Q: What does HSE06 give for a sheet of PtSnS<sub>4</sub>?
A: The calculated bandgap energy is 2.2 eV.

Q: What does PBEsol give for AlInPAs (space group R3m) (-2% biaxial strain parallel to (0001))?
A: The ΔE vs. the undeformed cell is 8.925 meV per atom and the half-trace of the in-plane stress tensor (compression negative) is -3.027 GPa.

Task: estimate the PBE result for OsBC (space group P-6m2).
Answer: lowest optical-branch frequency at the BZ center (negative for an imaginary mode) -217.0 1/cm

Q: What does PBEsol give for CdY<sub>2</sub>Se<sub>4</sub> (space group P3m1) (at 1.5 gigapascals)?
A: The volume is 32 A^3/atom.

Task: estimate the PBE result for VMnCa<sub>2</sub>O<sub>6</sub> (space group P4/mmm) (remark: doubtful).
Answer: largest on-site spin moment 2.716 μ_B

Task: estimate the LDA result for SnGeO2 (space group Aem2).
Answer: calculated bandgap energy 1.4 eV

Task: estimate the PET-OMAD-S (machine-learned potential) result for MgCdZn2O4 (space group P3m1) (+2% uniaxial strain along [11-20]).
Answer: volume 13 A^3/atom

Task: estimate the PBE+U result for BaCoF4 (space group Cmc21).
Answer: volume 16 A^3/atom
Experimentally, it has a volume of 15.02 Å³/atom (diffraction).

Q: What does GFN1-xTB (tight binding) give for AlGa<sub>3</sub>N<sub>4</sub> (space group P3m1) (+1% biaxial strain parallel to (0001))?
A: The lowest optical-branch frequency at the BZ center (negative for an imaginary mode) is 72.01 1/cm.

Q: What does r2SCAN+rVV10 give for SbBAs2 (space group P-3m1) (remark: without LO-TO splitting)?
A: The highest optical phonon frequency at Γ is 764 1/cm.

Q: What does Tersoff (force field) give for Ge<sub>2</sub>Si<sub>3</sub> (space group C2/m) (-1% biaxial strain parallel to (001))?
A: The ΔE vs. the undeformed cell is 2.245 meV per atom and the half-trace of the in-plane stress tensor (compression negative) is -1.736 GPa.

Q: What does PBE give for Sn<sub>2</sub>CGe (space group P-4m2) (remark: without LO-TO splitting)?
A: The highest optical phonon frequency at Γ is 455 1/cm.